DFT results

PBE+U predicts that CaCu3V4O12 [C2/m, #12] has a unit cell dimension a of 10.47 Å, a b lattice parameter of 7.396 Å, a c-axis lattice parameter of 7.383 Å and a conventional unit cell angle β of 134.8 °.
DFT (PBEsol) predicts that ZrTaTi2Si4 [Cmmm, #65] (-0.75% biaxial strain in the (001) plane) has a unit cell dimension a of 7.291 Å, a b lattice parameter of 8.864 Å, a c-axis lattice parameter of 3.787 Å, a density of 6.516 g cm⁻³, a ⟨dNN⟩ of 2.620 Å and a distance from tantalum to the closest atom in its first coordination shell of 2.589 Å.
PBE+D3(BJ) predicts that HfSnS4 [P-3m1, #164] has a unit cell dimension a of 3.631 Å, a c-axis lattice parameter of 11.58 Å, a density of 5.344 g cm⁻³, a ⟨dNN⟩ of 2.558 Å, a distance from hafnium to the closest atom in its first coordination shell of 2.543 Å and a distance from hafnium to the furthest atom in its first coordination sphere of 2.543 Å.
PBE+D3(BJ) predicts that HfVPtSe6 [P3m1, #156] (-1% biaxial strain in the (11-20) plane) has a unit cell dimension a of 3.622 Å, a c-axis lattice parameter of 16.56 Å, a density of 7.863 g cm⁻³, a ⟨dNN⟩ of 2.554 Å, a distance from vanadium to the closest atom in its first coordination shell of 2.518 Å and a distance from vanadium to the furthest atom in its first coordination sphere of 2.549 Å.
DFT (PBEsol) predicts that NaCoZr2F11 [C2/m] (-1% uniaxial strain along [010]) has a unit cell dimension a of 9.095 Å, a b lattice parameter of 6.646 Å, a c-axis lattice parameter of 7.772 Å, a density of 3.729 g cm⁻³, a ⟨dNN⟩ of 2.031 Å and a distance from fluorine to the closest atom in its first coordination shell of 1.944 Å. Experimentally, NaCoZr2F11 (C2/m) has a = 9.037, b = 6.7, c = 7.725 Å (diffraction, on the paper's own axes).
DFT (PBEsol) predicts that ordered Ga0.2Al0.8Sb [Imm2, #44] has a unit cell dimension a of 4.360 Å, a b lattice parameter of 21.77 Å, a c-axis lattice parameter of 6.151 Å, a density of 4.473 g cm⁻³, a ⟨dNN⟩ of 2.662 Å and a distance from gallium to the closest atom in its first coordination shell of 2.651 Å.
r2SCAN meta-GGA predicts that WP2 [C2/m, #12] (-1.2% uniaxial strain along [001]) has a unit cell dimension a of 8.489 Å, a b lattice parameter of 3.203 Å, a c-axis lattice parameter of 7.385 Å, a density of 9.292 g cm⁻³, a ⟨dNN⟩ of 2.380 Å and a distance from tungsten to the closest atom in its first coordination shell of 2.449 Å. Experiment gives WP2 (alpha, monoclinic OsGe2-type, C2/m) a = 8.49, b = 3.162, c = 7.456 Å (single crystal, single-crystal X-ray diffraction, on the paper's own axes). Experiment gives unstrained WP2 (α, C2/m) a density of 9.3 g/cm³.
DFT-LDA predicts that Fe3Co2Ni [P4/mmm] has a unit cell dimension a of 2.810 Å, a c-axis lattice parameter of 8.033 Å, a density of 9.010 g cm⁻³, a ⟨dNN⟩ of 2.391 Å, a distance from iron to the closest atom in its first coordination shell of 2.385 Å and a distance from iron to the furthest atom in its first coordination sphere of 2.810 Å.
DFT (PBE) gives ilmenite-type NaNbO3 (+1% uniaxial strain along [11-20]) a unit cell dimension a of 5.378 Å, a c-axis lattice parameter of 15.86 Å, a density of 4.081 g cm⁻³, a ⟨dNN⟩ of 1.998 Å, a distance from oxygen to the closest atom in its first coordination shell of 1.897 Å and a distance from oxygen to the furthest atom in its first coordination sphere of 1.903 Å. Measurements on unstrained NaNbO3 (R-3) find a = 5.343, c = 15.649 Å (time-of-flight powder neutron diffraction). Measurements on unstrained NaNbO3 (natroniobite) find a density of 4.4 g/cm³ (natural mineral).
PBE+D3(BJ) predicts that WMo2VTe8 [Pm, #6] (-1% biaxial strain in the (001) plane) has a unit cell dimension a of 6.257 Å, a b lattice parameter of 3.435 Å, a c-axis lattice parameter of 13.20 Å, a density of 8.495 g cm⁻³, a ⟨dNN⟩ of 2.710 Å and a distance from tellurium to the closest atom in its first coordination shell of 2.658 Å.
DFT (PBEsol) gives MgNi2Sn [Fm-3m] a unit cell dimension a of 6.092 Å, a density of 7.648 g cm⁻³ and a ⟨dNN⟩ of 2.638 Å. Experimentally, it has a = 6.05 Å.
DFT-LDA predicts that Ba2LaFe3O9 [P-3m1, #164] (-1% uniaxial strain along [11-20]) has a unit cell dimension a of 5.423 Å, a c-axis lattice parameter of 6.627 Å, a density of 7.179 g cm⁻³, a ⟨dNN⟩ of 2.060 Å, a distance from lanthanum to the closest atom in its first coordination shell of 2.618 Å and a distance from lanthanum to the furthest atom in its first coordination sphere of 2.712 Å.
DFT (PBE) predicts that SnGeSiS6 [Cc, #9] (at 3 GPa) has a unit cell dimension a of 12.60 Å, a b lattice parameter of 12.43 Å, a c-axis lattice parameter of 5.786 Å, a density of 3.335 g cm⁻³, a ⟨dNN⟩ of 2.199 Å and a distance from silicon to the closest atom in its first coordination shell of 2.124 Å.
DFT (PBEsol) gives SrS2 [I4/mcm] a unit cell dimension a of 6.035 Å, a c-axis lattice parameter of 7.614 Å, a density of 3.635 g cm⁻³ and a ⟨dNN⟩ of 2.424 Å. As measured, it has a = 6.095, c = 7.616 Å (cell quoted from ICSD entry 642).
DFT (PBE) gives NiAs-type MoN [P6_3/mmc, #194] (-1.5% biaxial strain in the (11-20) plane) a unit cell dimension a of 2.838 Å, a c-axis lattice parameter of 5.600 Å, a density of 9.226 g cm⁻³, a ⟨dNN⟩ of 2.160 Å, a distance from molybdenum to the closest atom in its first coordination shell of 2.160 Å and a distance from molybdenum to the furthest atom in its first coordination sphere of 2.166 Å. When unstrained MoN (hexagonal) is measured, the density is 9.18 g/cm³ (theoretical (full) density).
PBE+D3(BJ) gives Sb2SeTe2 [R3m, #160] (+1.6% biaxial strain in the (0001) plane) a unit cell dimension a of 4.260 Å, a c-axis lattice parameter of 28.59 Å, a density of 6.405 g cm⁻³, a ⟨dNN⟩ of 2.969 Å, a distance from tellurium to the closest atom in its first coordination shell of 2.998 Å and a distance from tellurium to the furthest atom in its first coordination sphere of 3.187 Å.